Computed values

Compound & Symmetry & Case & Functional & Remark & Result & measured \\
\hline
AlN & F-43m & - & DFT-r2SCAN & - & mean lattice thermal conductivity at 300 K 308.4 W/(m K); mean lattice thermal conductivity at 300 K with a single isotope of each element 308.9 W/(m K) & AlN (wurtzite, P63mc): thermal conductivity 2.85 W/(cm K) (300 K, highest measured value) \\
CdHgZn$_{6}$Se$_{8}$ & P3m1, No. 156 & - & DFT-r2SCAN & doubtful & mean lattice thermal conductivity at 300 K 2.540 W/(m K); lattice thermal conductivity along the c axis at 300 K 0.940 W/(m K); mean lattice thermal conductivity at 300 K with a single isotope of each element 2.652 W/(m K) & - \\
CdZn2S3 & I-4m2 & +1.5% biaxial strain in the (001) plane & PET-MAD-S 1.6 (machine-learned potential) & - & mean lattice thermal conductivity at 300 K 11.67 W/(m K); lattice thermal conductivity across the c axis at 300 K 12.77 W/(m K); mean lattice thermal conductivity at 300 K with a single isotope of each element 12.36 W/(m K) & - \\
2H-WSe2 & P63/mmc & at 1 GPa & PET-OMat-S+D3(BJ) (machine-learned potential) & - & mean lattice thermal conductivity at 300 K 35.09 W/(m K); lattice thermal conductivity across the c axis at 300 K 50.66 W/(m K); lattice thermal conductivity along the c axis at 300 K 3.958 W/(m K); mean lattice thermal conductivity at 300 K with a single isotope of each element 38.45 W/(m K) & WSe2 (P63/mmc) at ambient pressure: thermal conductivity 2 W/(m K) (along c, bulk), thermal conductivity 40 W/(m K) (in the basal plane, 295 K, time-domain thermoreflectance) \\
cubic boron nitride & - & -1% biaxial strain in the (111) plane & PET-OMAD-S (machine-learned potential) & - & mean lattice thermal conductivity at 300 K 899.5 W/(m K); lattice thermal conductivity across the c axis at 300 K 903.4 W/(m K); lattice thermal conductivity along the c axis at 300 K 891.7 W/(m K); mean lattice thermal conductivity at 300 K with a single isotope of each element 1688 W/(m K) & unstrained BN (F-43m): thermal conductivity 760 W/(m K) (300 K); unstrained BN (cubic, F-43m): thermal conductivity 740 W/(m K) (296 K); unstrained BN (zincblende, F-43m): thermal conductivity 7.4 W/(cm K) \\
cadmium selenide & P4$_{2}$/mnm, No. 136 & - & PET-MAD-S 1.6 (machine-learned potential) & - & mean lattice thermal conductivity at 300 K 2.170 W/(m K); lattice thermal conductivity across the c axis at 300 K 1.975 W/(m K); lattice thermal conductivity along the c axis at 300 K 2.561 W/(m K); mean lattice thermal conductivity at 300 K with a single isotope of each element 2.192 W/(m K) & CdSe (P63mc): thermal conductivity 9 W/(m K) (300 K, approximate); CdSe (hexagonal, P63mc): thermal conductivity 6.9 W/(m K) (single crystal, along c, undoped); CdSe (hexagonal, point group 6mm, P63mc): thermal conductivity 6.2 W/(m K) (single crystal, in the basal plane, 293 K) \\
CdHgS$_{2}$ & R3m, No. 160 & - & PET-MAD-S 1.6 (machine-learned potential) & - & mean lattice thermal conductivity at 300 K 1.167 W/(m K); lattice thermal conductivity across the c axis at 300 K 1.329 W/(m K); lattice thermal conductivity along the c axis at 300 K 0.843 W/(m K); mean lattice thermal conductivity at 300 K with a single isotope of each element 1.177 W/(m K) & - \\
Al4PAs2Sb & R3m & +3% uniaxial strain along [0001] & PET-MAD-S 1.6 (machine-learned potential) & - & mean lattice thermal conductivity at 300 K 30.58 W/(m K); lattice thermal conductivity across the c axis at 300 K 37.63 W/(m K); mean lattice thermal conductivity at 300 K with a single isotope of each element 30.86 W/(m K) & - \\
HfZrO4 & P-4m2 & 1 + 1 superlattice & DFT-PBEsol & - & mean lattice thermal conductivity at 300 K 3.854 W/(m K); lattice thermal conductivity across the c axis at 300 K 4.184 W/(m K); lattice thermal conductivity along the c axis at 300 K 3.194 W/(m K); mean lattice thermal conductivity at 300 K with a single isotope of each element 3.859 W/(m K) & - \\
NaCl-type barium telluride & - & - & DFT-PBEsol & - & mean lattice thermal conductivity at 300 K 8.084 W/(m K); mean lattice thermal conductivity at 300 K with a single isotope of each element 8.311 W/(m K) & - \\
LiTaOsSn & F$\bar{4}$3m, No. 216 & - & DFT-r2SCAN & - & mean lattice thermal conductivity at 300 K 20.16 W/(m K); mean lattice thermal conductivity at 300 K with a single isotope of each element 21.07 W/(m K) & - \\
Mg3ZnO4 & Pm-3m & at 15 GPa & PET-OMat-S+D3(BJ) (machine-learned potential) & - & mean lattice thermal conductivity at 300 K 42.00 W/(m K); mean lattice thermal conductivity at 300 K with a single isotope of each element 45.22 W/(m K) & - \\
MgCN2 & R-3m & -2% uniaxial strain along [11-20] & PET-MAD-S 1.6 (machine-learned potential) & - & mean lattice thermal conductivity at 300 K 25.22 W/(m K); lattice thermal conductivity across the c axis at 300 K 24.18 W/(m K); lattice thermal conductivity along the c axis at 300 K 27.30 W/(m K); mean lattice thermal conductivity at 300 K with a single isotope of each element 26.13 W/(m K) & - \\
KNa2Sb & Fm-3m & -0.8% biaxial strain in the (001) plane & PET-MAD-S 1.6 (machine-learned potential) & - & mean lattice thermal conductivity at 300 K 1.631 W/(m K); lattice thermal conductivity across the c axis at 300 K 1.653 W/(m K); lattice thermal conductivity along the c axis at 300 K 1.588 W/(m K); mean lattice thermal conductivity at 300 K with a single isotope of each element 1.634 W/(m K) & - \\
chalcopyrite silver indium diselenide & I$\bar{4}$2d, No. 122 & - & PET-OMat-S (machine-learned potential) & - & mean lattice thermal conductivity at 300 K 1.439 W/(m K); lattice thermal conductivity across the c axis at 300 K 1.449 W/(m K); lattice thermal conductivity along the c axis at 300 K 1.417 W/(m K); mean lattice thermal conductivity at 300 K with a single isotope of each element 1.443 W/(m K) & thermal conductivity 3 W/(m K) (chalcopyrite, 300 K) \\
AlGaN2 & P-4m2 & 2 + 2 superlattice & DFT-r2SCAN & - & mean lattice thermal conductivity at 300 K 118.2 W/(m K); lattice thermal conductivity across the c axis at 300 K 135.5 W/(m K); lattice thermal conductivity along the c axis at 300 K 83.62 W/(m K); mean lattice thermal conductivity at 300 K with a single isotope of each element 127.8 W/(m K) & - \\
Mg2ZnO3 & Immm & +1.2% shear strain between [010] and [100] & DFT-r2SCAN & - & mean lattice thermal conductivity at 300 K 18.52 W/(m K); mean lattice thermal conductivity at 300 K with a single isotope of each element 19.02 W/(m K) & - \\
BSF & P3m1, No. 156 & - & PET-MAD-S 1.6+D3(BJ) (machine-learned potential) & - & mean lattice thermal conductivity at 300 K 21.22 W/(m K); lattice thermal conductivity across the c axis at 300 K 30.77 W/(m K); lattice thermal conductivity along the c axis at 300 K 2.113 W/(m K); mean lattice thermal conductivity at 300 K with a single isotope of each element 21.63 W/(m K) & - \\
InAl$_{2}$NP$_{2}$ & Imm2, No. 44 & at 8 GPa & PET-OMat-S (machine-learned potential) & - & mean lattice thermal conductivity at 300 K 26.71 W/(m K); mean lattice thermal conductivity at 300 K with a single isotope of each element 26.79 W/(m K) & - \\
fluorite-type strontium chloride & Fm$\bar{3}$m, No. 225 & - & DFT-PBEsol & - & mean lattice thermal conductivity at 300 K 2.853 W/(m K); mean lattice thermal conductivity at 300 K with a single isotope of each element 2.875 W/(m K) & thermal conductivity 2.2074 W/(m K) (ceramic, 299.01 K, 99% dense, hot pressed with 3 vol% TiO2, corrected for radiation and TiO2, radial heat flow) \\
MgTiN$_{2}$ & Pnma, No. 62 & - & PET-OMat-S (machine-learned potential) & - & mean lattice thermal conductivity at 300 K 17.25 W/(m K); mean lattice thermal conductivity at 300 K with a single isotope of each element 17.52 W/(m K) & - \\
CdHgSe$_{2}$ & P3m1, No. 156 & 4 + 4 superlattice & PET-OMAD-S (machine-learned potential) & - & mean lattice thermal conductivity at 300 K 0.892 W/(m K); lattice thermal conductivity across the c axis at 300 K 0.972 W/(m K); lattice thermal conductivity along the c axis at 300 K 0.733 W/(m K); mean lattice thermal conductivity at 300 K with a single isotope of each element 0.898 W/(m K) & - \\
beryllium selenide & P$\bar{3}$m1, No. 164 & - & PET-MAD-S 1.6+D3(BJ) (machine-learned potential) & - & mean lattice thermal conductivity at 300 K 37.12 W/(m K); lattice thermal conductivity across the c axis at 300 K 54.32 W/(m K); lattice thermal conductivity along the c axis at 300 K 2.724 W/(m K); mean lattice thermal conductivity at 300 K with a single isotope of each element 43.59 W/(m K) & - \\
ordered In$_{0.25}$Ga$_{0.25}$Al$_{0.5}$Sb & No. 115 & - & DFT-r2SCAN & - & mean lattice thermal conductivity at 300 K 20.10 W/(m K); lattice thermal conductivity across the c axis at 300 K 21.99 W/(m K); lattice thermal conductivity along the c axis at 300 K 16.34 W/(m K); mean lattice thermal conductivity at 300 K with a single isotope of each element 20.34 W/(m K) & - \\
InAl2P3 & I-4m2 & at 2 GPa & PET-OMAD-S (machine-learned potential) & - & mean lattice thermal conductivity at 300 K 26.52 W/(m K); lattice thermal conductivity across the c axis at 300 K 30.95 W/(m K); mean lattice thermal conductivity at 300 K with a single isotope of each element 26.57 W/(m K) & - \\
Zn$_{4}$Se$_{3}$S & P$\bar{4}$3m, No. 215 & - & DFT-r2SCAN & - & mean lattice thermal conductivity at 300 K 16.84 W/(m K); mean lattice thermal conductivity at 300 K with a single isotope of each element 17.55 W/(m K) & - \\
Mg$_{2}$Zn$_{4}$Se$_{3}$Te$_{3}$ & P3m1, No. 156 & - & DFT-r2SCAN & doubtful & mean lattice thermal conductivity at 300 K 6.348 W/(m K); lattice thermal conductivity across the c axis at 300 K 7.333 W/(m K); lattice thermal conductivity along the c axis at 300 K 4.380 W/(m K); mean lattice thermal conductivity at 300 K with a single isotope of each element 6.566 W/(m K) & - \\
rhombohedral LaAlO3 & R-3c & - & PET-MAD-S 1.6 (machine-learned potential) & - & mean lattice thermal conductivity at 300 K 10.44 W/(m K); lattice thermal conductivity across the c axis at 300 K 10.21 W/(m K); lattice thermal conductivity along the c axis at 300 K 10.91 W/(m K); mean lattice thermal conductivity at 300 K with a single isotope of each element 10.45 W/(m K) & thermal conductivity 11.5 W/(m K) (295 K, dc heated bar) \\
ScInN$_{2}$ & R$\bar{3}$m, No. 166 & at 5 GPa & PET-OMAD-S (machine-learned potential) & - & mean lattice thermal conductivity at 300 K 14.28 W/(m K); lattice thermal conductivity across the c axis at 300 K 15.71 W/(m K); lattice thermal conductivity along the c axis at 300 K 11.41 W/(m K); mean lattice thermal conductivity at 300 K with a single isotope of each element 14.29 W/(m K) & - \\
AgTlGeSe4 & I-4 & - & DFT-PBEsol & doubtful & mean lattice thermal conductivity at 300 K 1.825 W/(m K); lattice thermal conductivity across the c axis at 300 K 1.890 W/(m K); lattice thermal conductivity along the c axis at 300 K 1.695 W/(m K); mean lattice thermal conductivity at 300 K with a single isotope of each element 1.837 W/(m K) & - \\
ZnO & F-43m & - & DFT-r2SCAN & - & mean lattice thermal conductivity at 300 K 53.84 W/(m K); mean lattice thermal conductivity at 300 K with a single isotope of each element 60.44 W/(m K) & ZnO (P63mc): thermal conductivity 54 W/(m K) (300 K, handbook value) \\
Ga$_{3}$AlSb$_{4}$ & P$\bar{4}$3m, No. 215 & at 2 GPa & PET-OMAD-S (machine-learned potential) & - & mean lattice thermal conductivity at 300 K 26.81 W/(m K); mean lattice thermal conductivity at 300 K with a single isotope of each element 27.46 W/(m K) & - \\